Calculations on Ti3Fe2Zn (P4/mmm) (at 2.5 GPa) with r2SCAN yield a V/N of 13.3 Å3/atom. With r2SCAN-L, we obtain for Mg2Si2Y (P4/mmm, tetragonal) a V/N of 19.8 Å3/atom. Calculations on Lu4Si3GeO14 (Pm) with MACE-MPA-0 (machine-learned potential) yield a V/N of 12.7 Å3/atom. With PET-OMat-S (machine-learned potential), we obtain for LiSSeY (R3m, rhombohedral) a V/N of 21.8 Å3/atom. Calculations on HgIn4SeTe2 (P2/m, monoclinic) with HSE06 yield a V/N of 28.4 Å3/atom. With rev-vdW-DF2, we obtain for Au3N (Pm-3m, cubic) a V/N of 19.8 Å3/atom. Calculations on AlBaMgPt2 (I-4m2, tetragonal) with HSE06 yield a V/N of 21.8 Å3/atom. Calculations on Ag2Al4MoNb (P-4m2, tetragonal) with HSE12s yield a V/N of 16.0 Å3/atom. With r2SCAN, we obtain for Au2Cl3Na (I4/mmm, tetragonal) (remark: doubtful) a V/N of 24.9 Å3/atom. With LDA, we obtain for PtCd3 (P4/mmm) a V/N of 17.9 Å3/atom. Calculations on Al5CoNi4 (P4/mmm, tetragonal) with PBEsol yield a V/N of 11.6 Å3/atom. Calculations on Si (Ia-3, cubic) (+1.5% biaxial strain in the (110) plane) with r2SCAN yield a V/N of 18.8 Å3/atom. When unstrained Si (Ia-3) is measured, the volume is 18.26 Å³/atom (diffraction). With HSE06, we obtain for Ag2AsCuTe4 (I-4, tetragonal) a V/N of 29.9 Å3/atom. Calculations on SbAsO4 (I41md) with MS-B86bl yield a V/N of 12.7 Å3/atom. As measured, SbAsO4 (P21/m) has a volume of 14.65 Å³/atom (diffraction). Calculations on NiAs-type IrSb (+3.6% uniaxial strain along [1-100]) with PBEsol yield a V/N of 19.5 Å3/atom. With HISS, we obtain for Br2F4MoRb2 (I4/mmm, tetragonal) a V/N of 25.0 Å3/atom. Calculations on ordered Ga0.75Al0.25N (R3m, rhombohedral) with CHGNet 0.3.0 (machine-learned potential) yield a V/N of 11.4 Å3/atom. With PBEsol, we obtain for ScPS2 (C2/c) a V/N of 19.0 Å3/atom. With HSEsol, we obtain for Rh2PdAuNi4Ge4 (I4mm) (+1.6% biaxial strain in the (001) plane) a V/N of 13.2 Å3/atom. With PBEsol, we obtain for Al3Zr (P4/mmm, tetragonal) a V/N of 17.7 Å3/atom. Measurements on Al3Zr (I4/mmm) find a volume of 17.34 Å³/atom (diffraction). With LDA, we obtain for RuTa2Zr (P4mm, tetragonal) a V/N of 16.9 Å3/atom. With LDA, we obtain for As2In5P2Sb (Imm2, orthorhombic) a V/N of 27.4 Å3/atom. With SevenNet-0 (machine-learned potential), we obtain for LaO6PbSrTa (Cm, monoclinic) a V/N of 15.7 Å3/atom. Calculations on AsIn3Se4Zn (P1, triclinic) with PBEsol+D3(BJ) yield a V/N of 25.6 Å3/atom. With N12, we obtain for Hg4MgSTe4 (I-4m2, tetragonal) (+1.5% biaxial strain in the (001) plane) a V/N of 33.1 Å3/atom. With r2SCAN, we obtain for CuAuZnGeSe4 (I-4) a V/N of 23.1 Å3/atom. With MS0, we obtain for BaSrZnN2 (I4mm) a V/N of 20.8 Å3/atom. With r2SCAN, we obtain for GdMgPt2Sc2 (C2/m, monoclinic) a V/N of 20.7 Å3/atom. Calculations on Cl2F2K2Pb (I4/mmm, tetragonal) with r2SCAN+rVV10+SOC yield a V/N of 25.8 Å3/atom. Calculations on Tl3VSeS3 (R3m) with PET-OMat-S (machine-learned potential) yield a V/N of 29.1 Å3/atom. With HSE06+D3(BJ), we obtain for S2SeSn2Te (P3m1, trigonal) a V/N of 24.3 Å3/atom. Calculations on Br2F2Pt (Cmmm, orthorhombic) with r2SCAN+D3(BJ) yield a V/N of 19.0 Å3/atom.